[HSE06] BaIrRhB2 [I-4m2]: volume = 17.5 Å3/atom
[PBEsol] Ba3P2O8 [R-3m]: ε(0) = 16.1
[PBEsol] LuSF [P4/nmm]: volume = 15.0 Å3/atom [experimental value: LuSF (R-3m): volume 18.72 Å³/atom (diffraction)]
[r2SCAN] CaCdCu4O6 [Pmm2], +1.5% biaxial strain in the (100) plane: softest optical mode frequency at q = 0 (negative if unstable) = 74.35 cm⁻¹